DFT results

According to r²SCAN, ordered Cd0.4Zn0.6S0.4Se0.6 in R3m ((11-20) biaxial strain, ε = -1%) has a lowest optical phonon at the zone centre (negative if imaginary) of 28.38 cm⁻¹.
At the r²SCAN level, TaAsS in P21/c shows a lowest optical phonon at the zone centre (negative if imaginary) of 31.65 cm⁻¹.
At the SevenNet-l3i5 (machine-learned potential) level, Na2YAsO4 in P2/m shows a lowest optical phonon at the zone centre (negative if imaginary) of -335.1 cm⁻¹.
According to r²SCAN, MgTlO6Br in P312 (on the lattice of MgTlO6I) has a mean distance to the nearest neighbour of 1.897 Å and a mean distance from the Br site to its 6 nearest neighbours of 1.812 Å.
At the rev-vdW-DF2 level, 2H-MoTe2 in P63/mmc (+1% uniaxial strain along [11-20], other dimensions held) shows an energy relative to the unstrained cell of 0.886 meV/atom and a uniaxial stress, positive in tension of 1.179 GPa.
At the r²SCAN level, V6AlGa in Pm-3 shows a volume of 13.5 Å³ per atom.
According to DD-r²SCANH, Mg2Nb2S7 in C2/m has a calculated band gap of 1.53 eV.
According to PET-OMat-S (machine-learned potential), ordered Cd0.125Hg0.5Zn0.375Te in P3m1 has an energy of formation of -0.29 eV per atom.
At the HSE06 level, CsI2 in C2/m ((100) biaxial strain, ε = +1%) shows a calculated smallest direct gap of 2.377 eV.
At the r²SCAN level, Ba2YAg5S6 in C2/m shows an energy of formation of -1.26 eV per atom.
At the AM05+U level, Cu3VS3Se in R3m (under uniaxial strain of +1.5% in the [11-20] direction) shows a volume of 20.1 Å³ per atom.
Experiment gives TiO2 (Pnma) at ambient pressure a volume of 11.43 Å³/atom (diffraction). At the PBEsol+U level, ramsdellite titanium dioxide (at a pressure of 20 GPa) shows a volume of 8.9 Å³ per atom.
At the revTPSS level, RhNiP in P4/nmm shows a volume of 11.7 Å³ per atom.
At the GGA-PBEsol level, ScRhNiCd in F-43m shows a bulk modulus of 145 GPa.
Experimentally, CdSe (P63mc) has a volume of 28.05 Å³/atom (diffraction). At the r²SCAN level, CdSe in P3121 shows a volume of 25.4 Å³ per atom.
At the r²SCAN level, KICl2 in P63/mmc shows a hole mass (harmonic mean over directions) of 1.927 m_e.
According to MACE-MPA-0 (machine-learned potential), ordered InAs0.4Sb0.6 in R-3m has a volume of 26.5 Å³ per atom.
In the lab, Al (phase not stated) shows a band gap of 0 eV (a metal, no gap). According to rev-vdW-DF2, hcp Al in P63/mmc has a calculated band gap of 0.00 eV.
According to PET-OMAD-S (machine-learned potential), L12 Au3Cu (under uniaxial strain of -1.5% in the [111] direction) has a lowest optical phonon at the zone centre (negative if imaginary) of 84.14 cm⁻¹.
At the LDA level, HfTaNb4N6 in P-6m2 shows an energy of formation of -1.57 eV per atom.
At the B1WC level, Ag2SnPbBr6 in Cm (+2% biaxial strain in (001), no Poisson relaxation) shows a calculated band gap of 3.62 eV.
At the r²SCAN level, BaSrZnTeO6 in F-43m (remark: doubtful) shows a hole mass (harmonic mean over directions) of 1.191 m_e.
At the r²SCAN level, Hf2NbGa in P4/mmm shows a density of states within about 0.2 eV of the Fermi level of 0.932 states/eV per atom, a mean Fermi velocity of 3.876 10⁵ m/s, a Drude plasma energy (mean over directions) of 4.802 eV, a Drude plasma energy (in the basal plane) of 5.413 eV, a resistivity times mean free path, ρλ (mean over directions) of 9.410 10⁻¹⁶ Ω m² and a resistivity times mean free path, ρλ (in the basal plane) of 7.559 10⁻¹⁶ Ω m².
At the r²SCAN level, Cs5HF4 in C2/m shows a volume of 27.9 Å³ per atom.